With DFT (r2SCAN), we obtain for monoclinic AgTeS (Cc, monoclinic) a volume per atom of 26.6 Å³/atom.
With DFT (PBEsol), we obtain for Sc2TiIr5B2 (P4/mbm) a volume per atom of 13.4 Å³/atom.
Experimentally, KNaLaNbO5 (P4/nmm) has a volume of 15.55 Å³/atom (diffraction). Calculations on KNaLaNbO5 (P4/nmm) with DFT (r2SCAN) yield a volume per atom of 15.4 Å³/atom.
With r2SCAN+rVV10, we obtain for trigonal Eu2IF3 (P-3m1, trigonal) a volume per atom of 19.4 Å³/atom.